formula & space group & case & experimental value & theory & remark & result \\
\hline
La$_2$Mn$_2$O$_3$S$_2$ & #139 & - & - & PBEsol & - & lowest zone-center optical phonon frequency (negative if imaginary) 16.34 cm^-1 \\
VMoS$_4$ & #6 & keeping the ZrMoS$_4$ lattice & - & HSE06+D3(BJ) & - & lowest zone-center optical phonon frequency (negative if imaginary) 153.2 cm^-1 \\
HfS$_2$ & #205 & - & - & PET-MAD-S 1.6+D3(BJ) (machine-learned potential) & - & E − E_1T 239.6 meV per atom \\
Cs$_2$RuClBr$_5$ & #107 & - & - & OFR2 & - & mean density of states in a window of roughly ±0.2 eV centred on E$_F$ 0.680 states/eV per atom; electron spin polarization in an energy window around E$_F$ -99.99 %; maximum site-projected spin moment 1.409 μB \\
In$_2$AlNAs$_2$ & #119 & - & - & WC & doubtful: it includes the strain energy of another functional's geometry & heat of formation -0.09 eV atom⁻¹ \\
Hg$_4$S$_3$Te & #38 & - & - & LDA & - & heat of formation -0.21 eV atom⁻¹ \\
HgGa$_2$Se$_2$ & #166 & - & - & HSE06 & - & mean atomic volume 29.9 Å³/atom \\
CsVI$_3$ & #194 & - & volume = 38.72 Å³/atom (diffraction) & r²SCAN & not the ground state & mean atomic volume 40.6 Å³/atom \\